Computed values

| formula | symmetry | case | functional | remark | result | expt. |
|---|---|---|---|---|---|---|
| Si$_4$TiW | F222 | - | PW91 | - | D(E) averaged from about 0.2 eV below to about 0.2 eV above E$_F$ 0.333 states/eV per atom | - |
| alpha-NiS | P6$_3$/mmc | - | DFT-PBE | - | D(E) averaged from about 0.2 eV below to about 0.2 eV above E$_F$ 0.626 states/eV per atom; average band velocity magnitude at E$_F$ 3.628 10⁵ m/s | - |
| antiperovskite Mn3GaC | Pm-3m | - | DFT-r2SCAN | - | D(E) averaged from about 0.2 eV below to about 0.2 eV above E$_F$ 0.440 states/eV per atom; spin polarisation in the vicinity of the Fermi level -36.52 %; highest spin magnetic moment among all atomic sites 2.982 Bohr magnetons | ordered moment 1.54 μB (powder, for Mn, 150 K, neutron diffraction) |
| CuGeO$_2$ | P4mm | pressure: 1 GPa | rev-vdW-DF2 | - | D(E) averaged from about 0.2 eV below to about 0.2 eV above E$_F$ 0.306 states/eV per atom | - |
| FeIr2Ni | P4/mmm | - | DFT-PBEsol | - | D(E) averaged from about 0.2 eV below to about 0.2 eV above E$_F$ 1.261 states/eV per atom; average band velocity magnitude at E$_F$ 3.071 10⁵ m/s; spin polarisation in the vicinity of the Fermi level 16.37 %; highest spin magnetic moment among all atomic sites 2.523 Bohr magnetons | - |
| CCoFeTe | Pmn2$_1$ | - | DFT-PBE | - | D(E) averaged from about 0.2 eV below to about 0.2 eV above E$_F$ 0.567 states/eV per atom | - |
| Be$_2$Si | Fm-3m | - | DFT-PBEsol | - | D(E) averaged from about 0.2 eV below to about 0.2 eV above E$_F$ 0.138 states/eV per atom | - |
| In$_3$STe$_2$ | I4/mmm | pressure: 3 GPa | DFT-r2SCAN | - | D(E) averaged from about 0.2 eV below to about 0.2 eV above E$_F$ 0.391 states/eV per atom | - |
| PTa | P-6m2 | - | optB88-vdW | - | D(E) averaged from about 0.2 eV below to about 0.2 eV above E$_F$ 0.155 states/eV per atom; average band velocity magnitude at E$_F$ 4.025 10⁵ m/s | - |
| MnZn | Pm-3m | - | DFT-PBE | - | D(E) averaged from about 0.2 eV below to about 0.2 eV above E$_F$ 0.744 states/eV per atom; spin polarisation in the vicinity of the Fermi level -43.16 %; C$_{11}$ 60.21 GPa; C$_{12}$ 60.52 GPa; C$_{44}$ 92.74 GPa; highest spin magnetic moment among all atomic sites 3.558 Bohr magnetons | Mn0.50Zn0.50 (alloy, β1, CsCl type, Pm-3m): ordered moment 3.4 μB (for Mn, canted, total Mn moment, neutron diffraction) |
| O$_6$TcW | P4/mmm | using the ReTcO$_6$ cell parameters | LAK | - | D(E) averaged from about 0.2 eV below to about 0.2 eV above E$_F$ 0.200 states/eV per atom | - |
| CoCu | Cmmm | - | DFT-PBE | - | D(E) averaged from about 0.2 eV below to about 0.2 eV above E$_F$ 0.995 states/eV per atom; average band velocity magnitude at E$_F$ 3.283 10⁵ m/s; spin polarisation in the vicinity of the Fermi level -67.60 %; highest spin magnetic moment among all atomic sites 1.740 Bohr magnetons | - |
| D1a MoNi$_4$ | - | - | DFT-PBEsol | - | D(E) averaged from about 0.2 eV below to about 0.2 eV above E$_F$ 1.017 states/eV per atom | - |
| Si$_2$Sn | Imma | using the GeSi$_2$ cell parameters | DFT (LDA) | doubtful | D(E) averaged from about 0.2 eV below to about 0.2 eV above E$_F$ 0.111 states/eV per atom | - |
| tetragonal C$_2$La | I4/mmm | - | DFT-r2SCAN | - | D(E) averaged from about 0.2 eV below to about 0.2 eV above E$_F$ 0.322 states/eV per atom; average band velocity magnitude at E$_F$ 7.553 10⁵ m/s | - |
| AlAg | R-3m | on the lattice of AlCu | DFT-PBE | - | D(E) averaged from about 0.2 eV below to about 0.2 eV above E$_F$ 0.318 states/eV per atom | - |
| NbMoS3Se | P3m1 | at 1.5 GPa | DFT (LDA) | - | D(E) averaged from about 0.2 eV below to about 0.2 eV above E$_F$ 0.458 states/eV per atom | - |
| Co$_2$GeNiSi | P3m1 | +6.75% [11-20]/[0001] shear strain | DFT (LDA) | - | D(E) averaged from about 0.2 eV below to about 0.2 eV above E$_F$ 0.743 states/eV per atom | - |
| S$_5$SeSn$_4$Te$_2$ | - | two-dimensional structure, biaxial in-plane strain ε = +0.5% | DFT (LDA) | - | D(E) averaged from about 0.2 eV below to about 0.2 eV above E$_F$ 0.171 states/eV per atom; E(ε) − E(0) 0.485 meV/atom; average in-plane stress σ$_{2D}$ (+ tensile, − compressive) 0.413 N/m | - |
| Ag$_2$CuSn | Pmm2 | - | rev-vdW-DF2 | - | D(E) averaged from about 0.2 eV below to about 0.2 eV above E$_F$ 0.256 states/eV per atom | - |
| Co$_2$GeSi$_2$ | I4/mmm | - | DFT-PBEsol | - | D(E) averaged from about 0.2 eV below to about 0.2 eV above E$_F$ 0.698 states/eV per atom | - |
| Br$_5$CdIRb$_2$Sn | Pmmm | - | DFT-r2SCAN | - | D(E) averaged from about 0.2 eV below to about 0.2 eV above E$_F$ 0.020 states/eV per atom | - |
| HgOs$_4$Pb | P-6m2 | - | DFT (LDA) | - | D(E) averaged from about 0.2 eV below to about 0.2 eV above E$_F$ 1.560 states/eV per atom; highest spin magnetic moment among all atomic sites 0.000 Bohr magnetons | - |
| HfNbSe$_4$ | P2/m | pressure: 2 GPa | r²SCAN+D3(BJ) | - | D(E) averaged from about 0.2 eV below to about 0.2 eV above E$_F$ 0.393 states/eV per atom | - |
| D022 TaAl3 | I4/mmm | +1% uniaxial strain along [110] | DFT-PBEsol | - | D(E) averaged from about 0.2 eV below to about 0.2 eV above E$_F$ 0.159 states/eV per atom; average band velocity magnitude at E$_F$ 3.456 10⁵ m/s; E(ε) − E(0) 1.456 meV/atom; uniaxial stress σ (positive in tension) 2.943 GPa | - |
| Pb2TiTaO6 | P4/mmm | +1% uniaxial strain along [100] | DFT-PBE | - | D(E) averaged from about 0.2 eV below to about 0.2 eV above E$_F$ 0.296 states/eV per atom; spin polarisation in the vicinity of the Fermi level 7.97 %; E(ε) − E(0) 1.024 meV/atom; uniaxial stress σ (positive in tension) 2.431 GPa | - |
| CNSn$_2$Ti$_4$ | P-3m1 | - | WC | - | D(E) averaged from about 0.2 eV below to about 0.2 eV above E$_F$ 0.604 states/eV per atom | - |
| HfMoSe3Te | P3m1 | +2.25% shear strain between [11-20] and [0001] | r²SCAN+rVV10 | - | D(E) averaged from about 0.2 eV below to about 0.2 eV above E$_F$ 0.282 states/eV per atom; E(ε) − E(0) 0.351 meV/atom; shear stress component 0.191 GPa | - |
| AsCd$_3$P | Cmme | - | DFT-PBE | - | D(E) averaged from about 0.2 eV below to about 0.2 eV above E$_F$ 0.201 states/eV per atom | - |
| CHfOTi | R3m | - | TPSS | - | D(E) averaged from about 0.2 eV below to about 0.2 eV above E$_F$ 0.344 states/eV per atom; average band velocity magnitude at E$_F$ 5.483 10⁵ m/s | - |
| Cu3Au-type MnPt$_3$ | - | - | vdW-DF-cx | - | D(E) averaged from about 0.2 eV below to about 0.2 eV above E$_F$ 0.815 states/eV per atom; average band velocity magnitude at E$_F$ 3.914 10⁵ m/s; spin polarisation in the vicinity of the Fermi level 21.57 %; highest spin magnetic moment among all atomic sites 3.737 Bohr magnetons | ordered moment 3.6 μB (for Mn, 77 K, neutron diffraction with magnetization) |
| LuMn$_2$O$_6$Sc | P-3m1 | - | DFT-PBEsol | - | D(E) averaged from about 0.2 eV below to about 0.2 eV above E$_F$ 0.134 states/eV per atom; highest spin magnetic moment among all atomic sites 3.500 Bohr magnetons | - |